Calculated properties

At the LDA level, β-titanium tribromide (at a pressure of 2 GPa) (remark: doubtful: the average over energy may be far from the value at the Fermi level itself, and can even change the other way) shows a DOS within ~0.2 eV of EF of 0.966 states/eV per atom.

According to r2SCAN, ordered Mg₀.₅Cd₀.₂₅Zn₀.₂₅Te (P4̄m2) (under biaxial strain of +3% in the (110) plane, other dimensions fixed) (remark: without LO-TO splitting) has a highest optical phonon frequency at Γ of 274 cm^-1.

Experimentally, HfO2 (P21/c) at ambient pressure has a volume of 11.53 Å³/atom (diffraction). At the PET-MAD-S 1.6 (machine-learned potential) level, baddeleyite-type hafnia (at a pressure of 4 GPa) shows a V/N of 11 A^3/atom.

According to rev-vdW-DF2, HfVN₂ (P6̄) (remark: doubtful: it includes the strain energy of another functional's geometry) has an enthalpy of formation of -1.3 eV/atom.

At the r2SCAN level, ordered Cd₀.₈Zn₀.₂S₀.₂Te₀.₈ (R3m) (ε_biax = -0.5% in the (112̄0) plane) (remark: without LO-TO splitting) shows a highest optical phonon frequency at Γ of 272 cm^-1.

According to EAM (force field), PtNi₂Al (I4̄m2) has a lowest zone-center optical phonon frequency (negative if imaginary) of 136.5 cm^-1.

At the r2SCAN level, Sr₂CAs₂ClBr (Cm) (under uniaxial strain of -1.5% in the [010] direction, other dimensions fixed) shows an E_strained − E_unstrained of 0.768 meV/atom and a uniaxial stress σ (positive in tension) of -0.561 GPa.

At the HSE06 level, In₃Ga₂Al₂As₇ (I4̄m2) shows a calculated electronic band gap of 1.1 eV.

In the lab, unstrained GaSe (P63/mmc) shows a volume of 24.13 Å³/atom (diffraction). According to PBEsol+D3(BJ), β-gallium selenide (P6₃/mmc) (ε_biax = +2% in the (101̄0) plane) has a V/N of 24 A^3/atom.

According to PBEsol, Al₂GeS (I4̄2d) has a K0 of 66 GPa.

According to r2SCAN, AgCNS (R3m) (+1.5% uniaxial strain along [1-100], other dimensions held) has a static dielectric constant of 6.

At the PET-OMat-S (machine-learned potential) level, IrAg₇ (Fm3̄m) shows an enthalpy of formation of 0.2 eV/atom.

Experimentally, Pt (Fm-3m) has a Poisson's ratio of 0.377 (293 K). According to PBEsol, platinum (Pt) (I4/mmm) has a second-order elastic constant C13 of 204.1 GPa, a second-order elastic constant C33 of 541.5 GPa, a second-order elastic constant C44 of 124.1 GPa and a Voigt-Reuss-Hill Poisson ratio ν_VRH of 0.380.

At the HSE06 level, Pb₃SeTe₂ (Immm) (fixed Ba₃SeTe₂ cell) shows an average nearest-neighbor distance of 3.392 Å and an average distance from the Pb site to its 6 nearest neighbors of 3.457 Å.

According to rev-vdW-DF2, Li₃AgTe (P6₃/m) has a calculated electronic band gap of 0.0 eV.

According to PBEsol, TaVPd₁₀ (C2/m) has a V/N of 15 A^3/atom.

At the r2SCAN+D3(BJ) level, Bi2Te3-type In2Te3 (R-3m) (+4.5% uniaxial strain along [11-20], other dimensions held) shows an average nearest-neighbor distance of 2.927 Å, a shortest Te–X distance (X in the first shell) of 2.881 Å and a distance from Te to its farthest first-shell neighbor of 3.229 Å.

According to vdW-DF-cx, SrMgAl4 (P6/mmm) has an enthalpy of formation of -0.2 eV/atom.

In the lab, MnNiO3 (R-3) shows an ordered moment of 2.2 μB (for Mn, neutron diffraction). At the PBEsol+SOC level, ilmenite-type MnNiO₃ (R3̄) shows a largest atomic spin magnetic moment of 2.507 μ_B and a highest atom-resolved orbital moment mL in absolute value of 0.112 μ_B.

According to optB88-vdW, Sr₃SeTe₂ (P3̄m1) (remark: doubtful: it includes the strain energy of another functional's geometry) has an enthalpy of formation of -2.0 eV/atom.

At the PBEsol level, ordered Nb₄Mo₀.₅W₀.₅ (P1̄) shows a K0 of 202 GPa.

At the WC level, ordered In₀.₅Al₀.₅As₀.₅P₀.₅ (Pmmn) (remark: doubtful: the cells may differ in a second way, such as a distortion that only some of them made, so their differences needn't come from the stated change) shows a DOS within ~0.2 eV of EF of 0.480 states/eV per atom.

According to PET-OMat-S (machine-learned potential), Ta₂VGeSi₅ (C2) has a V/N of 14 A^3/atom.

According to PBEsol, AgZnVO4 (I-4) has a V/N of 15 A^3/atom.